We ran r²SCAN on orthorhombic Na<sub>6</sub>K<sub>3</sub>As<sub>2</sub>P in Immm, orthorhombic and found that its mean distance from As to its 8 nearest neighbours is 3.170 Å. We ran MEAM (force field) on rhombohedral Cu<sub>2</sub>Pt<sub>3</sub> in R-3m, rhombohedral (at a pressure of 16 GPa) (remark: without LO-TO splitting) and found that its highest zone-center phonon frequency is 215 cm-1. We ran GGA-PBEsol on trigonal Ga<sub>2</sub>Cu<sub>3</sub>ScO<sub>6</sub> in P-3m1, trigonal and found that its shear modulus (Hill average) is 54.51 GPa, its Young's modulus (Hill average) is 146.7 GPa, its elastic constant C11 is 223.4 GPa, its elastic constant C12 is 82.99 GPa and its elastic constant C13 is 109.6 GPa. We ran HSE on tetragonal WO3 in P4/ncc (+3% uniaxial strain along [110]) and found that its volume is 14.1 Å³/atom. When unstrained WO3 (P4/ncc) is measured, the volume is 13.74 Å³/atom (diffraction).